Task: estimate the PBEsol result for α-AlF3 (space group R-3c).
Answer: V/N 11 A^3/atom
Experiment gives AlF3 (R-3c) a volume of 10.92 Å³/atom (diffraction).

Q: What does PBE give for orthorhombic CdS₃Zn₂ (space group Imm2, orthorhombic) (under biaxial strain of +1% in the (100) plane)?
A: The theoretical bandgap energy is 1.4 eV.

Task: estimate the revTPSS result for rhombohedral ordered HgSe₀.₂Te₀.₈ (space group R3m, rhombohedral).
Answer: theoretical bandgap energy 0.0 eV

Q: What does GFN1-xTB (tight binding) give for trigonal MoSSe (space group P3̄m1, trigonal) (remark: doubtful: it relaxed to a cell whose proportions differ from the given one's by over 8%)?
A: The theoretical Eg^dir is 1.256 eV.